PET-OMat-S (machine-learned potential) run on Hf2Ti3N5 (I4/mmm, tetragonal), +1.2% [001] uniaxial strain finished: cell volume per atom = 11 Å³ per atom
PET-OMat-S (machine-learned potential) run on MnFePtNi (Cmmm) finished: E_f = -0.1 eV/atom
PBE run on delafossite LaCuO2 (R-3m), -1.5% biaxial strain in the (0001) plane finished: cell volume per atom = 18 Å³ per atom [experiment: unstrained LaCuO2 (R-3m): volume 18.10 Å³/atom (diffraction)]
GW (G₀W₀@PBE) run on zinc-blende SiC finished: computed band gap = 2.1 eV [experiment: band gap 2.39 eV (cubic, 300 K)]
r²SCAN run on TaVMoSi6 (P2, monoclinic) finished: electronic density of states near the Fermi level (within about 0.2 eV) = 0.372 states/eV per atom
r²SCAN run on VSnTe4 (P3m1, trigonal) (remark: doubtful: it includes the strain energy of another functional's geometry) finished: E_f = -0.2 eV/atom
PBE+D3(BJ) run on SnGeSe4 (P2/m, monoclinic), +1% [001] uniaxial strain finished: longest Ge–neighbour distance in the first coordination sphere = 2.617 angstrom, mean ε_trans = -0.376 %
LDA run on Mg4CdCuO6 (P2/m, monoclinic) finished: E_f = -2.3 eV/atom
r²SCAN run on HfRhGe (P-62m), +0.75% biaxial strain in the (0001) plane finished: cell volume per atom = 16 Å³ per atom
PBE run on W2Se3S, 2D sheet finished: lattice parameter along the a axis = 3.287 angstrom, unit-cell edge length b = 5.689 angstrom, average distance from each atom to its closest neighbor = 2.483 angstrom, thickness between the outermost atoms = 3.414 angstrom, minimum first-shell distance around W = 2.417 angstrom, longest W–neighbour distance in the first coordination sphere = 2.558 angstrom
PBEsol run on wurtzite CdO, ε_biax = +2% in the (11-20) plane finished: strain component in the direction normal to (11-20) = -2.803 %
PBE run on SrScCu10 (P6/mmm, hexagonal), +1.5% [0001] uniaxial strain finished: lattice parameter along the a axis = 5.060 angstrom, unit cell dimension c = 8.325 angstrom, mass per unit volume = 6.910 g/cm³, average distance from each atom to its closest neighbor = 2.588 angstrom, minimum first-shell distance around Sr = 2.921 angstrom, longest Sr–neighbour distance in the first coordination sphere = 3.303 angstrom
PBE+D3(BJ) run on Ga4TeSe2S (P3m1) finished: E_f = -0.5 eV/atom
PW91 run on Hf3Mo2N5 (Immm, orthorhombic) (remark: doubtful: it includes the strain energy of another functional's geometry) finished: E_f = -1.2 eV/atom
PBE run on LaCoP4 (Pbam) finished: largest atomic spin magnetic moment = 0.000 μB
LDA run on Al3P2As (P3m1) finished: electron effective mass m* = 0.32 m0
LDA run on In3CuSn (Cm, monoclinic) finished: electronic density of states near the Fermi level (within about 0.2 eV) = 0.418 states/eV per atom
PBE run on Na3As-type Li3P, ε_biax = +1% in the (11-20) plane finished: softest optical mode frequency at q = 0 (negative if unstable) = 124.4 1/cm
SevenNet-0 (machine-learned potential) run on LaScSi2O7 (C2) finished: cell volume per atom = 13 Å³ per atom
PBEsol run on CoNi2Cu (P3m1, trigonal) finished: magnetic moment per atom = 0.7 μB/atom
PET-OMat-S (machine-learned potential) run on CoCrGe2 (P21, monoclinic), -1% [001] uniaxial strain finished: cell volume per atom = 13 Å³ per atom
PBEsol run on tetragonal HfO2, uniaxial [001] strain of +2%, laterally clamped finished: strain energy = 3.915 meV per atom, σ (uniaxial, tension positive) = 6.109 GPa
PBEsol run on HfMoN2 (P3m1), -0.8% biaxial strain in the (0001) plane finished: strain component in the direction normal to (0001) = 0.431 %
PBEsol run on SnSiC2 (Pmm2, orthorhombic) finished: mass per unit volume = 4.907 g/cm³, average distance from each atom to its closest neighbor = 1.844 angstrom, lattice parameter along the a axis = 2.617 angstrom, unit-cell edge length b = 3.029 angstrom, unit cell dimension c = 7.292 angstrom, mean bond length between the Sn site and its 2 nearest neighbours = 2.386 angstrom